When beta-V2O5 (P21/m) (-1% biaxial strain in the (001) plane) is calculated with r2SCAN+D3(BJ), the longest V–X distance (X = first-shell neighbor) is 1.850 Å and the relative change in the (001) interplanar spacing is 1.213 %.
When CeZnGe (cerium zinc germanide) (P6$_{3}$/mmc) is calculated with optB86b-vdW, the electronic density of states near the Fermi level (within about 0.2 eV) is 2.608 states/eV per atom, the spin polarization around the Fermi energy is 62.55 % and the maximum atom-resolved spin moment is 0.687 Bohr magnetons.
When intermetallic BaAuAl (Pnma) is calculated with rMS-RPBEl (remark: doubtful: it includes the strain energy of another functional's geometry), the formation enthalpy is -0.6 eV per atom.
When γ-H$_{2}$Mg (uniaxially strained by -0.8% along [010]) is calculated with r2SCAN+D4, the hole effective mass (harmonic mean over directions) is 1.134 m_0, the strain energy per atom is 0.198 meV atom⁻¹ and the uniaxial stress (tension positive) is -0.645 GPa.
When K$_{4}$CdCl$_{6}$ (potassium cadmium chloride) (R$\bar{3}$c) (ε$_{biax}$ = +3% in the (0001) plane, all other strains zero) is calculated with HSE06, the average nearest-neighbor distance is 2.884 Å, the shortest bond length from Cd to its first coordination sphere is 2.670 Å and the longest Cd–X distance (X = first-shell neighbor) is 2.670 Å.
We ran MGGAC on intermetallic Nb$_{2}$Co (P$\bar{3}$m1) (-3% (0001) biaxial strain) and found that its electronic density of states near the Fermi level (within about 0.2 eV) is 0.754 states/eV per atom, its spin polarization around the Fermi energy is 31.54 % and its maximum atom-resolved spin moment is 1.529 Bohr magnetons.
When HfVSe3Te (P3m1) is calculated with rVV10, the formation enthalpy is -0.8 eV per atom.
When CaMgO$_{6}$TaY (F$\bar{4}$3m) is calculated with AM05 (remark: doubtful: it includes the strain energy of another functional's geometry), the formation enthalpy is -3.0 eV per atom.
When VNi$_{2}$Se$_{6}$ (vanadium nickel selenide) (C2/m) is calculated with r2SCAN+rVV10, the volume per atom is 20 Å³ per atom.
When La4NbSe2S (Fmmm) (on the lattice of La4SbSe2S) is calculated with PBEsol+DMFT, the largest paramagnetic-state d-shell local moment at long times is 1.409 Bohr magnetons and the largest instantaneous d-shell magnetic moment is 2.251 Bohr magnetons.
We ran r2SCAN on AlGa$_{3}$N$_{3}$P (R3m) and found that its hole effective mass (harmonic mean over directions) is 0.379 m_0.
We ran MACE-MPA-0+D3(BJ) (machine-learned potential) on CsMg$_{4}$P$_{2}$Sb (P4/mmm) and found that its formation enthalpy is -0.5 eV per atom.
We ran WC on intermetallic YScIn$_{6}$ (P4/mmm) and found that its electronic density of states near the Fermi level (within about 0.2 eV) is 0.447 states/eV per atom.
When AgCuS (Cmcm) (-1% biaxial strain in the (001) plane) is calculated with SevenNet-0 (machine-learned potential), the volume per atom is 19 Å³ per atom. Experiment gives unstrained AgCuS (Cmcm) a volume of 18.00 Å³/atom (diffraction).
When intermetallic TaRuCoCu (Pmmm) is calculated with HISS, the electronic density of states near the Fermi level (within about 0.2 eV) is 0.326 states/eV per atom, the spin polarization around the Fermi energy is 15.60 % and the maximum atom-resolved spin moment is 1.844 Bohr magnetons.
We ran r2SCAN on Rh$_{3}$B$_{2}$ (rhodium boride) (Imma) and found that its electronic density of states near the Fermi level (within about 0.2 eV) is 0.478 states/eV per atom.